tetragonal LaOBr [P4/nmm] was studied in HSE06+D3, where its lattice constant a equals 4.112 Å and its lattice constant c equals 7.236 Å. When it is measured, a = 4.159, c = 7.392 Å. Within DFT-PBEsol, orthorhombic InVO$_4$ is found to have a formation energy of -2.09 eV per atom. C15 ZrMo$_2$ [Fd$\bar{3}$m] was studied in optB86b-vdW, where its net magnetic moment equals 0.00 μB per atom. Within r²SCAN+D4, Th3Si2 [P4/mbm] is found to have a formation energy of -0.69 eV per atom. As measured, it has a formation enthalpy of -279.6 kJ/mol, or -0.5796 eV/atom (298 K). Li3NiCoMnO6 [C2] was studied in HSE06+D3, where its volume equals 8.0 Å³ per atom. Within DFT (LDA), orthorhombic NaSc(SeO3)2 [Pnma, No. 62] is found to have a lattice constant a of 12.431 Å, a lattice constant b of 5.449 Å and a lattice constant c of 7.969 Å. In the lab, it shows a = 12.807, b = 5.465, c = 8.141 Å (298 K, diffraction, on the paper's own axes). tetragonal Na3PS4 [P-421c] was studied in DFT-PBEsol (remark: the highest of several in any direction), where its LO phonon at Γ equals 551 cm⁻¹. Within revPBE+D3, monoclinic Ba$_2$ZnSi$_2$O$_7$ [C2/c] (remark: of the electrons alone, at long wavelengths) is found to have a refractive index of 1.77 and a birefringence of 0.0279.